CuAg4Sn [C2/m]
functional: AM05
ΔHf: 0.04 eV/atom

NbRuP [F-43m]
functional: HSE06
ΔHf: -0.81 eV/atom

WMoO₄ [Cmmm]
functional: LDA
remark: doubtful: it includes the strain energy of another functional's geometry
ΔHf: -2.33 eV/atom

La₂GaSi₂ [Immm]
functional: PBEsol
ΔHf: -0.67 eV/atom

CoPt₃Al₄ [R3]
functional: r2SCAN
ΔHf: -0.89 eV/atom

Ga₃AlNAs₃ [P3m1]
functional: HSE06
ΔHf: -0.25 eV/atom

CdTaN₂ [I4₁/amd]
functional: PBEsol
ΔHf: -0.20 eV/atom

RuGa₂ [I4/mmm]
functional: r2SCAN
ΔHf: -0.37 eV/atom
experiment: RuGa2 (Fddd): formation enthalpy -123 kJ/mol (powder, high-temperature direct synthesis calorimetry)